CsBeF3 (Pnma, #62) by hybrid DFT (HSE06) => atomic volume 19.1 Å³/atom [experiment: volume = 18.54 Å³/atom (diffraction)]
RbPt4Tl (Cmmm, #65) by DFT-LDA => atomic volume 22.5 Å³/atom
UMnAl (Imma, #74) by DFT (r2SCAN) => atomic volume 17.4 Å³/atom
EuTiNb2N4 (P-3m1, #164) by DFT (r2SCAN) => atomic volume 11.3 Å³/atom